Relaxed structures from a DFT study of Fe on Y's site in Y3Al5O12 (Ia-3d)

They can include metastable forms and reference structures, such as a clean host or a free molecule. Learned potentials proposed many of the starting structures, and made any amorphous part.

A periodic cell (Al20FeO48Y11, charge -1, atomic moments summing to 3.9 μB), relaxed in r2SCAN with forces of up to 0.12 eV/Å left:
80
Lattice="6.0052 6.0052 -6.0052 6.0052 6.0052 6.0052 6.0052 -6.0052 -6.0052" pbc="T T T"
O 11.695 0.629 -10.231
Al 10.587 0.002 -9.027
O 13.236 2.412 -8.594
O 9.407 1.2 -8.425
Al 12.008 3.004 -7.494
O 8.419 3.341 -7.238
O 7.793 -0.375 -6.62
O 6.612 -4.212 -6.399
O 11.394 1.793 -6.365
O 12.615 4.222 -6.363
Al 9.007 -1.512 -6.014
Y 9.014 1.492 -6.01
Al 9.017 4.49 -6.033
Y 15.027 4.51 -6.001
Al 6.037 5.995 -5.982
O 6.599 1.776 -5.665
O 7.798 5.616 -5.533
O 10.231 -0.382 -5.422
O 13.803 6.373 -5.398
O 8.387 -2.624 -4.791
O 14.412 2.653 -4.787
O 9.616 3.373 -4.801
Y 6.028 -3.057 -4.491
Al 6 2.986 -4.518
Y 11.999 3.014 -4.5
O 6.379 -0.595 -4.226
O 12.368 0.611 -4.21
O 11.618 5.408 -4.215
O 8.661 1.197 -3.626
O 15.415 4.795 -3.597
O 9.342 7.229 -3.628
O 4.778 2.389 -3.384
O 7.216 3.496 -3.388
O 13.227 8.392 -3.379
Al 3.016 -3.015 -3.015
Y 4.508 0 -3.005
Al 7.514 -0.001 -3.013
Y 10.509 -0.006 -3.003
Al 3.01 3.002 -2.998
Al 8.975 3.03 -3.018
Al 10.443 6.007 -3.015
Y 13.518 6.002 -3.005
Al 8.993 8.983 -3
Fe 7.525 6.111 -2.793
O 4.799 -2.403 -2.636
O 10.781 2.433 -2.635
O 13.227 3.616 -2.636
O 8.643 -1.217 -2.396
O 2.627 1.213 -2.412
O 9.288 4.824 -2.399
O 6.388 0.598 -1.793
O 5.706 5.42 -1.796
O 11.615 6.588 -1.804
Y 6.028 3.036 -1.529
Al 12.006 3.014 -1.504
Y 12.008 9.007 -1.513
O 8.406 2.626 -1.214
O 3.61 3.365 -1.218
O 9.629 8.641 -1.212
O 4.237 -0.38 -0.619
O 10.233 0.371 -0.597
O 7.786 6.409 -0.551
O 11.399 4.216 -0.367
Al 6.004 0.006 -0.004
Y 2.98 1.474 0.036
Al 9.015 1.503 0.001
Y 8.986 4.516 -0.032
Al 6.017 6.012 -0.009
Al 12.001 5.995 -0.011
Al 9.015 7.522 0.008
O 5.409 1.786 0.356
O 6.617 4.219 0.377
O 11.399 10.213 0.364
O 10.223 6.377 0.6
O 9.611 2.639 1.21
Al 6.005 2.992 1.491
O 8.637 4.785 2.408
O 4.785 3.594 2.62
Al 7.501 6 3.004
O 6.353 5.381 4.197

A periodic cell (Al20FeO48Y11, charge +1, atomic moments summing to 3.9 μB), relaxed in r2SCAN with forces of up to 0.16 eV/Å left:
80
Lattice="6.0052 6.0052 -6.0052 6.0052 6.0052 6.0052 6.0052 -6.0052 -6.0052" pbc="T T T"
O 11.906 0.465 -10.129
Al 10.601 -0.024 -8.968
Al 9.025 2.997 -9.007
Al 14.949 3.003 -8.98
O 13.205 2.552 -8.633
O 9.451 1.198 -8.413
Al 11.997 3.031 -7.493
O 8.413 3.352 -7.229
O 7.787 -0.363 -6.628
O 11.415 1.789 -6.38
O 6.601 -4.23 -6.345
O 12.591 4.237 -6.339
Al 9.016 -1.493 -6.023
Y 9.024 1.491 -6.027
Al 9.05 4.467 -6.025
Y 15.003 4.515 -6.011
Al 11.997 6.01 -5.993
O 6.603 1.78 -5.657
O 10.259 -0.369 -5.468
O 7.801 5.559 -5.375
O 13.792 6.393 -5.401
O 8.418 -2.618 -4.805
O 14.435 2.672 -4.773
O 9.628 3.349 -4.796
Y 6.051 -2.945 -4.469
Al 5.965 2.984 -4.542
Y 12.025 3.001 -4.494
O 6.387 -0.612 -4.218
O 12.351 0.628 -4.184
O 11.589 5.422 -4.199
O 8.634 1.213 -3.616
O 15.437 4.812 -3.587
O 9.149 7.141 -3.626
O 4.808 2.397 -3.36
O 7.214 3.632 -3.45
O 13.233 8.387 -3.368
Fe 7.507 5.687 -3.322
Y 4.502 0.005 -3.001
Al 7.508 -0.005 -2.994
Y 10.511 -0.008 -3.012
Al 3.018 3.017 -3
Al 8.991 2.968 -3.037
Al 10.421 6.047 -3.028
Y 13.512 6.002 -3.006
O 4.771 -2.368 -2.621
O 10.767 2.462 -2.617
O 13.234 3.61 -2.617
O 9.116 4.885 -2.54
O 8.671 -1.18 -2.377
O 2.632 1.223 -2.391
O 5.872 5.386 -1.872
O 6.378 0.612 -1.783
O 11.57 6.602 -1.806
Y 6.031 2.989 -1.493
Al 12.009 3.01 -1.483
Y 11.996 8.987 -1.511
O 8.415 2.665 -1.228
O 3.64 3.386 -1.224
O 9.606 8.635 -1.216
O 4.202 -0.357 -0.607
O 10.254 0.387 -0.543
O 7.816 6.384 -0.453
O 11.372 4.236 -0.387
Y 2.98 1.51 -0.016
Al 9.012 1.521 0.005
Al 6.073 6.036 -0.001
Al 11.996 6.008 -0.008
Al 9.025 7.524 0.027
Y 8.967 4.547 0.055
O 11.393 10.219 0.345
O 5.371 1.78 0.38
O 6.598 4.205 0.381
O 10.246 6.39 0.634
O 9.648 2.618 1.232
Al 6.001 2.987 1.505
O 8.627 4.791 2.388
O 4.758 3.543 2.63
Al 7.509 6.017 2.995
O 6.383 5.395 4.214
Al 6.024 5.973 5.97

A periodic cell (Al20FeO48Y11, charge +3, atomic moments summing to 3.8 μB), relaxed in r2SCAN with forces of up to 0.26 eV/Å left:
80
Lattice="6.0052 6.0052 -6.0052 6.0052 6.0052 6.0052 6.0052 -6.0052 -6.0052" pbc="T T T"
O 11.945 0.445 -10.136
Al 9.031 -2.969 -8.999
Al 10.617 -0.02 -8.968
Al 9.028 2.99 -9.012
O 13.229 2.611 -8.581
O 9.47 1.203 -8.413
Al 11.959 3.048 -7.455
O 8.424 3.348 -7.228
O 7.778 -0.365 -6.62
O 11.409 1.778 -6.374
O 6.608 -4.246 -6.339
O 12.582 4.246 -6.323
Al 9.002 -1.496 -6.012
Y 9.012 1.481 -6.029
Al 9.105 4.431 -6.033
Y 14.992 4.529 -6.001
Al 11.993 6.02 -5.981
O 6.59 1.787 -5.65
O 10.251 -0.376 -5.452
O 13.784 6.398 -5.397
O 7.813 5.504 -5.336
O 8.419 -2.639 -4.789
O 14.447 2.689 -4.764
O 9.639 3.332 -4.781
Al 5.924 2.997 -4.57
Y 6.034 -2.929 -4.491
Y 12.036 3.008 -4.48
O 6.381 -0.617 -4.222
O 12.38 0.62 -4.194
O 11.576 5.431 -4.198
O 8.618 1.226 -3.605
O 15.452 4.818 -3.585
O 9.026 7.051 -3.612
O 7.205 3.719 -3.5
Fe 7.555 5.578 -3.466
O 4.827 2.407 -3.352
O 13.24 8.392 -3.369
Al 8.972 -2.971 -2.979
Y 4.504 0.008 -2.999
Al 7.486 0.01 -2.997
Y 10.513 -0.014 -3.025
Al 9.049 2.944 -3.02
Al 10.414 6.034 -3.02
Y 13.515 6.008 -3.005
O 4.784 -2.366 -2.626
O 10.792 2.428 -2.613
O 13.241 3.617 -2.612
O 9.108 4.856 -2.549
O 8.645 -1.183 -2.386
O 2.641 1.235 -2.391
O 5.92 5.391 -1.881
O 6.369 0.617 -1.774
O 11.551 6.607 -1.8
Y 6.026 2.973 -1.475
Al 12.023 3.003 -1.482
Y 12.011 8.984 -1.518
O 8.407 2.673 -1.245
O 3.644 3.395 -1.216
O 9.603 8.635 -1.236
O 4.19 -0.349 -0.609
O 10.232 0.393 -0.572
O 11.367 4.228 -0.39
O 7.789 6.435 -0.401
Al 11.972 -0.014 -0.06
Y 2.987 1.525 -0.051
Al 8.998 1.522 -0.004
Al 6.032 6.025 0.007
Al 11.993 6.005 -0.01
Al 9.058 7.561 0.043
Y 8.979 4.519 0.079
O 11.378 10.239 0.326
O 5.355 1.788 0.387
O 6.604 4.216 0.379
O 10.23 6.386 0.636
O 9.653 2.614 1.221
Al 6.009 2.989 1.504
O 8.638 4.786 2.385
O 4.757 3.535 2.627
Al 7.532 6.014 3.004
O 6.396 5.408 4.22

A periodic cell (Al20FeO48Y11, charge -3), relaxed in r2SCAN with forces of up to 0.16 eV/Å left:
80
Lattice="6.0052 6.0052 -6.0052 6.0052 6.0052 6.0052 6.0052 -6.0052 -6.0052" pbc="T T T"
O 11.547 0.676 -10.319
Al 10.588 0.025 -9.034
O 13.223 2.598 -8.637
O 9.382 1.209 -8.421
Al 12.004 3.021 -7.502
O 8.403 3.339 -7.223
O 7.79 -0.356 -6.627
O 6.624 -4.211 -6.416
O 11.373 1.818 -6.362
O 12.615 4.219 -6.344
Al 9.003 -1.496 -6.019
Al 11.995 0.005 -5.996
Y 9.007 1.496 -6.02
Al 9.014 4.498 -6.026
Y 15.032 4.498 -6.004
Al 6.037 6.008 -5.977
O 6.595 1.783 -5.655
O 7.795 5.632 -5.601
O 10.199 -0.353 -5.385
O 13.823 6.342 -5.377
O 8.39 -2.594 -4.799
O 14.423 2.652 -4.788
O 9.646 3.358 -4.823
Y 6.007 -3.08 -4.487
Al 6.023 3.006 -4.504
Y 12.01 3.015 -4.5
O 6.374 -0.573 -4.226
O 12.363 0.652 -4.205
O 11.637 5.416 -4.214
O 8.656 1.201 -3.656
O 9.471 7.315 -3.681
O 15.407 4.798 -3.597
O 4.808 2.41 -3.379
O 7.287 3.557 -3.439
O 13.2 8.377 -3.342
Y 4.499 0.011 -3.015
Al 7.52 -0.001 -3.012
Y 10.51 -0.008 -2.996
Al 3.034 3.009 -2.988
Al 9.024 2.992 -3.01
Al 10.43 6.03 -3.03
Y 13.511 6 -2.998
Al 8.977 8.977 -3.008
O 10.819 2.381 -2.651
O 4.763 -2.397 -2.62
O 13.227 3.623 -2.648
O 8.669 -1.183 -2.384
O 2.632 1.223 -2.43
O 9.456 4.721 -2.408
Fe 7.506 5.209 -2.208
O 6.391 0.553 -1.791
O 11.616 6.597 -1.797
O 5.556 5.408 -1.719
Al 12.015 3.015 -1.508
Y 6.121 3.106 -1.484
Y 11.994 9.005 -1.496
O 8.465 2.478 -1.252
O 3.57 3.361 -1.206
O 9.614 8.643 -1.203
O 4.247 -0.386 -0.61
O 10.24 0.331 -0.626
O 7.725 6.44 -0.558
O 11.443 4.208 -0.361
Y 8.893 4.487 -0.105
Al 6.013 0.013 -0.003
Al 9.05 1.46 0.024
Al 11.978 5.989 -0.009
Al 8.99 7.506 -0.005
Y 3.001 1.478 0.075
O 5.448 1.781 0.368
O 11.404 10.209 0.364
O 6.548 4.253 0.523
O 10.206 6.381 0.591
O 9.565 2.632 1.22
Al 5.964 2.977 1.54
O 8.62 4.79 2.447
O 4.774 3.626 2.669
Al 9 3.004 2.988
Al 7.494 6.012 3.002
O 6.343 5.385 4.184

A periodic cell (Al20FeO48Y11, charge -3, atomic moments summing to 3.7 μB), relaxed in r2SCAN with forces of up to 0.18 eV/Å left:
80
Lattice="6.0052 6.0052 -6.0052 6.0052 6.0052 6.0052 6.0052 -6.0052 -6.0052" pbc="T T T"
O 11.621 0.647 -10.269
Al 10.578 0.013 -9.028
O 13.228 2.522 -8.63
O 9.406 1.224 -8.442
Al 12.008 3.021 -7.51
O 8.426 3.371 -7.243
O 7.789 -0.384 -6.614
O 6.622 -4.212 -6.397
O 11.395 1.806 -6.388
O 12.604 4.234 -6.377
Al 9.011 -1.506 -6.016
Al 12.004 0.019 -6.01
Y 9.006 1.497 -6.032
Al 9.015 4.508 -6.032
Y 15.029 4.501 -6.008
Al 6.033 6 -5.978
O 6.59 1.77 -5.641
O 7.792 5.626 -5.547
O 10.221 -0.378 -5.403
O 13.808 6.387 -5.41
O 8.389 -2.615 -4.801
O 14.433 2.638 -4.776
O 9.62 3.385 -4.813
Y 6.024 -3.076 -4.484
Al 6.01 2.994 -4.513
Y 12.01 3.021 -4.503
O 6.372 -0.587 -4.222
O 12.378 0.618 -4.214
O 11.618 5.433 -4.228
O 9.399 7.259 -3.657
O 8.646 1.208 -3.625
O 15.417 4.793 -3.589
O 4.798 2.401 -3.371
O 7.253 3.521 -3.414
O 13.224 8.408 -3.396
Y 4.504 0.006 -3.01
Al 7.514 0 -3.014
Y 10.514 -0.011 -2.998
Al 3.018 3.012 -2.992
Al 9.014 3.007 -3.026
Al 10.443 6.019 -3.022
Y 13.514 6.01 -3.003
Al 8.983 8.975 -3.004
Fe 7.516 5.694 -2.653
O 4.781 -2.387 -2.641
O 10.798 2.402 -2.625
O 13.23 3.607 -2.62
O 8.647 -1.202 -2.401
O 2.637 1.217 -2.418
O 9.427 4.741 -2.388
O 6.385 0.591 -1.801
O 11.605 6.584 -1.793
O 5.589 5.391 -1.742
Al 12.007 3.012 -1.497
Y 6.061 3.096 -1.523
Y 12.004 9.005 -1.509
O 8.407 2.592 -1.232
O 3.594 3.351 -1.207
O 9.611 8.62 -1.217
O 4.239 -0.368 -0.62
O 10.234 0.383 -0.603
O 7.76 6.415 -0.519
O 11.42 4.207 -0.349
Y 8.952 4.52 -0.094
Al 6.012 0.015 -0.01
Al 9.024 1.507 0.004
Al 11.997 5.991 -0.011
Al 9.005 7.513 0.006
Y 2.987 1.472 0.065
O 5.428 1.799 0.333
O 6.604 4.231 0.407
O 11.407 10.218 0.381
O 10.217 6.371 0.597
O 9.593 2.664 1.2
Al 5.992 2.995 1.493
O 8.637 4.8 2.404
O 4.776 3.597 2.612
Al 9.007 3.009 2.984
Al 7.503 6.01 2.999
O 6.369 5.399 4.197

A periodic cell (Al20FeO48Y11, atomic moments summing to 4.8 μB), relaxed in r2SCAN with forces of up to 0.16 eV/Å left:
80
Lattice="6.0052 6.0052 -6.0052 6.0052 6.0052 6.0052 6.0052 -6.0052 -6.0052" pbc="T T T"
O 11.819 0.605 -10.162
Al 10.598 -0.001 -9.027
Al 9.026 2.984 -9.016
O 13.231 2.361 -8.587
O 9.421 1.191 -8.427
Al 11.994 3.005 -7.487
O 8.428 3.337 -7.239
O 7.787 -0.378 -6.62
O 6.604 -4.21 -6.389
O 11.395 1.789 -6.361
O 12.615 4.217 -6.367
Al 9.003 -1.514 -6.015
Al 12.013 0.007 -6.002
Y 9.001 1.491 -6.005
Al 9.022 4.491 -6.033
Y 15.03 4.508 -5.99
Al 6.058 5.984 -5.986
O 6.589 1.772 -5.669
O 7.81 5.623 -5.535
O 10.236 -0.385 -5.438
O 13.798 6.368 -5.397
O 8.392 -2.637 -4.787
O 14.411 2.644 -4.791
O 9.61 3.373 -4.798
Y 6.022 -3.018 -4.516
Al 5.994 2.98 -4.518
Y 11.997 3.019 -4.495
O 6.372 -0.603 -4.226
O 12.382 0.605 -4.225
O 11.594 5.406 -4.212
O 8.664 1.19 -3.626
O 15.432 4.799 -3.601
O 9.24 7.193 -3.568
O 4.773 2.377 -3.384
O 7.205 3.482 -3.385
O 13.234 8.393 -3.383
Y 4.499 0 -3.005
Al 7.511 0 -3.016
Y 10.512 -0.002 -3.003
Al 3.012 3.001 -3.003
Al 8.956 3.022 -3.026
Al 10.425 5.995 -3.008
Y 13.512 5.999 -3.006
Al 9.007 9.009 -2.999
Fe 7.519 6.266 -2.723
O 4.811 -2.405 -2.646
O 10.769 2.449 -2.636
O 13.229 3.613 -2.639
O 8.637 -1.223 -2.4
O 2.623 1.211 -2.4
O 9.189 4.869 -2.4
O 6.387 0.604 -1.795
O 5.791 5.455 -1.826
O 11.599 6.588 -1.811
Y 6.031 3.004 -1.534
Al 12.005 3.012 -1.507
Y 12.019 9.011 -1.512
O 8.413 2.625 -1.209
O 3.621 3.375 -1.224
O 9.628 8.652 -1.216
O 4.24 -0.382 -0.629
O 10.248 0.366 -0.566
O 7.791 6.43 -0.64
O 11.385 4.22 -0.379
Al 6 0 -0.003
Y 2.978 1.471 0
Al 9.016 1.496 0.004
Y 8.995 4.499 -0.007
Al 11.996 5.999 -0.018
Al 9.029 7.531 0.004
O 5.394 1.781 0.368
O 6.622 4.224 0.361
O 11.408 10.216 0.368
O 10.207 6.367 0.597
O 9.632 2.624 1.214
Al 6.013 2.996 1.486
O 8.641 4.78 2.395
O 4.782 3.576 2.615
Al 7.506 5.994 3.001
O 6.352 5.381 4.19

A periodic cell (Al20FeO48Y11, charge +2, atomic moments summing to 3 μB), relaxed in r2SCAN with forces of up to 0.22 eV/Å left:
80
Lattice="6.0052 6.0052 -6.0052 6.0052 6.0052 6.0052 6.0052 -6.0052 -6.0052" pbc="T T T"
O 11.895 0.502 -10.134
Al 9.025 -2.983 -9
Al 10.6 -0.016 -8.972
Al 9.024 2.992 -9.011
Al 15.005 3 -8.993
O 13.246 2.601 -8.573
O 9.45 1.202 -8.413
Al 11.964 3.047 -7.457
O 8.419 3.354 -7.232
O 7.782 -0.369 -6.623
O 11.401 1.781 -6.377
O 6.602 -4.233 -6.35
O 12.588 4.244 -6.328
Al 9.005 -1.501 -6.019
Y 9.009 1.49 -6.026
Al 9.055 4.467 -6.027
Y 15.005 4.519 -5.992
Al 11.995 6.017 -5.989
O 6.597 1.779 -5.653
O 10.247 -0.376 -5.453
O 7.796 5.551 -5.371
O 13.792 6.391 -5.397
O 8.417 -2.633 -4.794
O 14.438 2.68 -4.767
O 9.626 3.353 -4.79
Y 6.044 -2.946 -4.49
Al 5.961 2.983 -4.541
Y 12.023 3.013 -4.491
O 6.378 -0.613 -4.225
O 12.37 0.617 -4.202
O 11.584 5.424 -4.197
O 8.636 1.203 -3.611
O 15.441 4.814 -3.588
O 9.137 7.135 -3.61
O 7.221 3.638 -3.457
O 4.807 2.394 -3.361
Fe 7.512 5.635 -3.372
O 13.238 8.391 -3.373
Y 4.501 0.009 -2.997
Al 7.493 0.001 -3.003
Y 10.514 -0.019 -3.027
Al 9.007 2.956 -3.029
Al 10.422 6.042 -3.018
Y 13.513 6.006 -3.003
O 4.789 -2.381 -2.633
O 10.775 2.444 -2.62
O 13.233 3.614 -2.621
O 9.132 4.873 -2.509
O 8.644 -1.201 -2.389
O 2.63 1.224 -2.392
O 5.873 5.391 -1.873
O 6.377 0.611 -1.782
O 11.572 6.604 -1.802
Y 6.028 2.981 -1.502
Al 12.015 3.004 -1.49
Y 12.016 8.991 -1.513
O 8.414 2.66 -1.231
O 3.637 3.383 -1.218
O 9.624 8.642 -1.222
O 4.203 -0.357 -0.611
O 10.246 0.383 -0.558
O 11.37 4.224 -0.386
O 7.78 6.439 -0.422
Y 2.982 1.501 -0.026
Al 9.006 1.516 0
Al 6.024 6.023 -0.006
Al 11.996 6.005 -0.012
Al 9.053 7.556 0.038
Y 8.971 4.525 0.051
O 5.372 1.788 0.379
O 6.602 4.216 0.37
O 11.397 10.228 0.353
O 10.228 6.379 0.62
O 9.651 2.62 1.22
Al 6.011 2.991 1.5
O 8.636 4.785 2.386
O 4.77 3.558 2.625
Al 7.521 6.008 3
O 6.379 5.398 4.205
Al 6.009 5.981 5.958

A periodic cell (Al20FeO48Y11, charge +2, atomic moments summing to 4.8 μB), relaxed in r2SCAN with forces of up to 0.21 eV/Å left:
80
Lattice="6.0052 6.0052 -6.0052 6.0052 6.0052 6.0052 6.0052 -6.0052 -6.0052" pbc="T T T"
O 11.926 0.477 -10.117
Al 9.026 -2.983 -8.998
Al 10.607 -0.023 -8.963
Al 9.028 2.988 -9.01
Al 15.001 3 -8.996
O 13.238 2.593 -8.581
O 9.457 1.201 -8.412
Al 11.965 3.048 -7.458
O 8.421 3.349 -7.233
O 7.78 -0.365 -6.627
O 11.408 1.783 -6.374
O 6.599 -4.232 -6.349
O 12.592 4.244 -6.329
Al 9.002 -1.498 -6.019
Y 9.012 1.488 -6.025
Al 9.059 4.463 -6.029
Y 15.008 4.525 -5.988
Al 11.995 6.017 -5.989
O 6.594 1.777 -5.655
O 10.247 -0.375 -5.453
O 7.8 5.551 -5.388
O 13.792 6.394 -5.402
O 8.409 -2.625 -4.793
O 14.434 2.68 -4.766
O 9.626 3.348 -4.791
Y 6.038 -2.937 -4.505
Al 5.957 2.984 -4.544
Y 12.022 3.019 -4.481
O 6.375 -0.618 -4.226
O 12.377 0.62 -4.202
O 11.581 5.428 -4.198
O 8.632 1.204 -3.615
O 15.444 4.814 -3.584
O 9.123 7.138 -3.611
O 7.217 3.632 -3.458
O 4.808 2.394 -3.358
Fe 7.515 5.642 -3.366
O 13.24 8.386 -3.369
Y 4.503 0.008 -2.997
Al 7.491 0.001 -3.005
Y 10.512 -0.021 -3.026
Al 8.998 2.958 -3.035
Y 13.513 6 -3.007
Al 10.418 6.051 -3.025
O 4.791 -2.376 -2.634
O 10.77 2.446 -2.623
O 13.234 3.61 -2.616
O 9.104 4.892 -2.53
O 8.642 -1.198 -2.386
O 2.633 1.223 -2.392
O 5.882 5.392 -1.862
O 6.377 0.614 -1.783
O 11.565 6.607 -1.804
Y 6.027 2.989 -1.494
Al 12.007 3.005 -1.489
Y 12.011 8.99 -1.511
O 8.417 2.662 -1.232
O 3.635 3.386 -1.217
O 9.613 8.642 -1.222
O 4.205 -0.356 -0.613
O 10.251 0.381 -0.558
O 11.364 4.231 -0.391
O 7.785 6.434 -0.427
Y 2.982 1.508 -0.022
Al 9.014 1.515 -0.002
Al 6.024 6.019 -0.007
Al 11.993 6.006 -0.015
Al 9.052 7.556 0.041
Y 8.978 4.514 0.065
O 11.395 10.228 0.348
O 5.371 1.788 0.381
O 6.612 4.215 0.379
O 10.225 6.379 0.627
O 9.656 2.614 1.225
Al 6.014 2.989 1.502
O 8.639 4.783 2.383
O 4.771 3.553 2.627
Al 7.525 6.006 2.999
O 6.383 5.395 4.203
Al 6.02 5.976 5.959

A periodic cell (Al20FeO48Y11, charge +2, atomic moments summing to 4.7 μB), relaxed in r2SCAN with forces of up to 0.12 eV/Å left:
80
Lattice="6.0052 6.0052 -6.0052 6.0052 6.0052 6.0052 6.0052 -6.0052 -6.0052" pbc="T T T"
O 11.65 0.682 -10.343
Al 10.626 0.031 -9.062
Al 9.035 2.978 -9.019
O 13.224 2.228 -8.563
O 9.447 1.197 -8.417
Al 11.968 2.984 -7.477
O 8.436 3.339 -7.247
O 7.79 -0.389 -6.615
O 6.616 -4.2 -6.444
O 12.604 4.211 -6.388
O 11.391 1.776 -6.348
Al 9.012 -1.516 -6.012
Al 12.025 0.028 -5.971
Y 8.999 1.481 -6.024
Al 9.019 4.473 -6.028
Y 15.023 4.519 -6.005
O 6.594 1.771 -5.691
O 7.75 5.615 -5.557
O 10.257 -0.39 -5.466
O 13.797 6.369 -5.406
O 8.412 -2.669 -4.779
O 14.431 2.681 -4.777
O 9.594 3.383 -4.778
Y 6.019 -2.999 -4.563
Al 5.974 2.973 -4.552
Y 12.015 3.026 -4.502
O 6.381 -0.623 -4.235
O 12.383 0.613 -4.206
O 11.585 5.399 -4.222
O 8.671 1.158 -3.631
O 15.47 4.809 -3.588
O 9.193 7.165 -3.502
O 4.784 2.379 -3.39
O 7.226 3.413 -3.428
O 13.245 8.397 -3.398
Al 9.042 -2.96 -3.001
Y 4.516 0 -3.015
Al 7.499 -0.017 -3.018
Y 10.517 -0.01 -3.019
Al 8.951 2.944 -3.047
Al 3.028 3.028 -3.007
Al 10.468 5.986 -3.004
Y 13.546 6.003 -3.011
O 4.842 -2.419 -2.671
O 10.752 2.504 -2.652
O 13.241 3.638 -2.652
Fe 7.718 6.391 -2.506
O 8.611 -1.251 -2.411
O 2.641 1.224 -2.402
O 9.07 5.005 -2.373
O 5.99 5.581 -1.953
O 6.388 0.612 -1.794
O 11.61 6.583 -1.815
Y 6.05 2.97 -1.549
Al 12.009 3.037 -1.535
Y 12.041 9 -1.526
O 8.425 2.659 -1.228
O 3.651 3.393 -1.231
O 9.621 8.64 -1.227
O 10.216 0.373 -0.656
O 4.208 -0.377 -0.624
O 7.82 6.476 -0.529
O 11.365 4.227 -0.399
Y 2.968 1.499 -0.09
Al 5.995 0.001 -0.008
Al 11.996 0 -0.048
Al 9.007 1.501 -0.022
Al 12.012 5.998 -0.018
Y 8.993 4.498 0.058
Al 9.095 7.564 0.065
O 6.607 4.238 0.324
O 11.395 10.223 0.345
O 5.374 1.776 0.373
O 10.236 6.363 0.617
O 9.626 2.617 1.204
Al 6.024 2.999 1.469
O 8.653 4.783 2.392
O 4.788 3.566 2.605
Al 7.527 6.008 2.997
O 6.379 5.377 4.185

A periodic cell (Al20FeO48Y11, charge +1, atomic moments summing to 3.9 μB), relaxed in r2SCAN with forces of up to 0.29 eV/Å left:
80
Lattice="6.0052 6.0052 -6.0052 6.0052 6.0052 6.0052 6.0052 -6.0052 -6.0052" pbc="T T T"
O 11.942 0.441 -10.125
Al 9.019 -2.98 -9.019
Al 10.618 -0.034 -8.972
O 13.2 2.592 -8.639
O 9.451 1.196 -8.44
Al 11.984 3.035 -7.501
O 8.411 3.332 -7.253
O 7.782 -0.362 -6.634
O 6.595 -4.231 -6.365
O 11.399 1.794 -6.387
O 12.588 4.237 -6.347
Al 9.061 4.454 -6.071
Al 9.007 -1.496 -6.018
Y 9.026 1.48 -6.041
Y 15.002 4.515 -6.016
O 6.598 1.793 -5.656
O 7.801 5.542 -5.463
O 10.232 -0.373 -5.416
O 13.787 6.394 -5.42
O 8.419 -2.644 -4.807
O 14.433 2.671 -4.784
O 9.62 3.355 -4.811
Al 5.959 3.008 -4.553
Y 6.044 -2.965 -4.477
Y 12.032 2.995 -4.509
O 6.385 -0.611 -4.231
O 12.351 0.633 -4.204
O 11.593 5.43 -4.214
O 8.611 1.24 -3.622
O 15.435 4.813 -3.613
O 9.063 7.038 -3.632
O 7.215 3.723 -3.47
O 4.819 2.414 -3.363
Fe 7.612 5.66 -3.402
O 13.227 8.375 -3.377
Al 8.92 -2.957 -2.973
Y 4.501 0.006 -3.018
Al 7.496 0.01 -3.006
Y 10.512 0.009 -3.026
Al 9.007 2.966 -3.04
Al 10.439 6.032 -3.032
Y 13.527 6.005 -3.019
O 4.762 -2.368 -2.636
O 10.771 2.452 -2.63
O 13.227 3.616 -2.634
O 9.164 4.848 -2.544
O 8.671 -1.156 -2.392
O 2.63 1.221 -2.412
O 6.37 0.62 -1.794
O 5.747 5.345 -1.783
O 11.569 6.609 -1.813
Y 6.003 3.028 -1.483
Al 12.01 3.014 -1.495
Y 11.992 8.985 -1.528
O 8.404 2.672 -1.245
O 3.606 3.38 -1.23
O 9.585 8.633 -1.235
O 4.211 -0.361 -0.633
O 10.249 0.391 -0.556
O 7.799 6.377 -0.475
O 11.367 4.237 -0.399
Y 2.964 1.502 -0.058
Al 5.99 0.007 -0.006
Al 9.005 1.523 -0.013
Al 6.046 6.019 -0.022
Al 11.991 6.009 -0.013
Al 9.006 7.521 0.009
Y 8.95 4.552 0.057
O 11.381 10.222 0.322
O 5.348 1.778 0.37
O 6.6 4.195 0.407
O 10.236 6.395 0.619
O 9.641 2.62 1.212
Al 5.99 2.968 1.505
O 8.628 4.788 2.382
O 4.733 3.498 2.624
Al 9.022 2.987 2.985
Al 7.504 6.012 2.975
O 6.366 5.389 4.185
Al 6.019 5.972 5.956
